Calculated properties

[SCAN] TlGaTe2 (R-3m): N(E) within ~0.2 eV of EF = 0.221 states/eV per atom
[PBE+U] K₂Ti₃VO₉ (C2/m): mean atomic volume = 13.8 Å3/atom
[CHGNet 0.3.0 (machine-learned potential)] CdZnTe₂ (P3m1), (0001) in-plane biaxial strain of +0.75%: E_strain = 0.384 meV/atom, direction-averaged in-plane stress σip (positive for tension) = 0.225 GPa
[PBE] CdHg₃STe₃ (Pmm2), [100] axis strained by +2.25%, remaining dimensions unchanged (remark: without LO-TO splitting): maximum zone-center phonon frequency (no LO-TO splitting) = 209 cm^-1
[PBEsol] ScHfFe4 (F-43m), +1.5% biaxial strain in the (110) plane (remark: doubtful): E_strain = 5.141 meV/atom
[GFN1-xTB (tight binding)] Ge₅C₃ (P4̄3m), -2% strain applied along the [001] axis (remark: without LO-TO splitting): maximum zone-center phonon frequency (no LO-TO splitting) = 518 cm^-1
[LDA] baddeleyite-type NbNO (P2₁/c) (remark: doubtful: it includes the strain energy of another functional's geometry): E_f = -2.17 eV atom⁻¹
[PBE] Mg₅SeTe₄ (I4̄): E_f = -0.95 eV atom⁻¹
[PET-OMat-S (machine-learned potential)] RbAgCl₂ (P3̄m1): C11 = 33.34 GPa, C12 = 20.40 GPa, C13 = 16.78 GPa, C33 = 47.22 GPa, C44 = -0.60 GPa
[r2SCAN] zinc-blende ZnS: mean atomic volume = 19.6 Å3/atom [measured: volume = 19.78 Å³/atom (diffraction)]
[PET-MAD-S 1.6 (machine-learned potential)] Sn₅ZnP₂BiAs (Amm2): E_f = 0.22 eV atom⁻¹
[PBEsol] PrSmO₃ (P2/m): E_f = -3.32 eV atom⁻¹
[PBE] Ta₆CN₅ (P2/m): N(E) within ~0.4 eV of EF = 0.377 states/eV per atom
[PBEsol] YScInN₃ (I4mm): E_f = -1.22 eV atom⁻¹
[revTPSS] HfNb₂N₃ (P2/m), under 10 GPa pressure: N(E) within ~0.4 eV of EF = 0.389 states/eV per atom
[EAM (force field)] Ag₃Al (Fm3̄m): C11 = 83.58 GPa, C12 = 91.62 GPa, C44 = 47.27 GPa
[HSE06] SnGeSb₄Te₈ (R3̄m), under 4.5 GPa pressure: computed energy band gap = 0.00 eV
[PBE] Sc₅AlN₆ (C2/m), (001) in-plane biaxial strain of -2%: mean atomic volume = 10.7 Å3/atom
[revPBE] rock-salt SiC (Fm3̄m) (remark: doubtful: it includes the strain energy of another functional's geometry): E_f = 0.49 eV atom⁻¹ [measured: SiC (cubic, beta, F-43m): formation enthalpy = -65.3 kJ/mol, or -0.338 eV/atom (298.15 K)]
[PET-OMAD-S (machine-learned potential)] Ca₃AsSb (Pmm2), (001) in-plane biaxial strain of -1%: mean atomic volume = 34.7 Å3/atom
[PBEsol] Ru₂Rh (C2/c), [001] axis strained by +2.4%, remaining dimensions unchanged: N(E) within ~0.2 eV of EF = 0.907 states/eV per atom
[PBEsol] MnP-type NiSi, -1% strain applied along the [001] axis: N(E) within ~0.2 eV of EF = 0.277 states/eV per atom
[r2SCAN+rVV10] Na₂TaNbO₆ (R3): mean atomic volume = 11.9 Å3/atom
[PBE] Mg₃ZnSe₄ (P4̄3m): static dielectric constant = 8.1
[PET-OMat-S (machine-learned potential)] Ta₃Mo₃C₄ (P3m1), (0001) in-plane biaxial strain of +0.8%: E_strain = 2.270 meV/atom, direction-averaged in-plane stress σip (positive for tension) = 3.648 GPa
[PBEsol] SnSi₅C₆ (P3m1), (101̄0) in-plane biaxial strain of -1.2%: average electron effective mass = 0.41 mₑ
[PBE+D4] Ga₃Al₃N₅P (Cm): N(E) within ~0.4 eV of EF = 0.017 states/eV per atom
[PBEsol] Ga3AlAs3Sb (P3m1), +2.4% biaxial strain in the (10-10) plane: computed energy band gap = 0.00 eV
[PET-OMAD-S+D3(BJ) (machine-learned potential)] In₂TeSe (R3m): C44 = 12.36 GPa
[PBEsol] MgZnO2 (P3m1): E_f = -2.08 eV atom⁻¹
[PBE] WMoO₆ (P4mm), under 3 GPa pressure (remark: doubtful): lowest ω_opt(Γ) (< 0 if imaginary) = -295.8 cm^-1
[SevenNet-l3i5+D3(BJ) (machine-learned potential)] Li3AgBr4 (R-3m) (remark: without LO-TO splitting): maximum zone-center phonon frequency (no LO-TO splitting) = 331 cm^-1